DFT results

DFT-PBE run on fluorite-type O2Sn (remark: without LO-TO splitting) finished: top optical phonon = 502 cm-1; vs experiment: O2Sn (rutile, P42/mnm): highest zone-centre phonon = 779.2 cm⁻¹ (powder, Raman)
DFT-PBE run on Ba2O6TiZr (Fm-3m, no. 225), -1.5% strain along [111], no Poisson relaxation finished: theoretical band gap = 2.31 eV; vs experiment: unstrained Ba2O6TiZr (alloy, Pm-3m): band gap = 3.3 eV (diffuse reflectance)
HSE06@PBE run on Al5As3GaP3 (Cm, no. 8) finished: theoretical band gap = 2.13 eV
DFT-PBEsol run on Fe2NiRu (P4/mmm, no. 123) finished: energy of formation = 0.16 eV/atom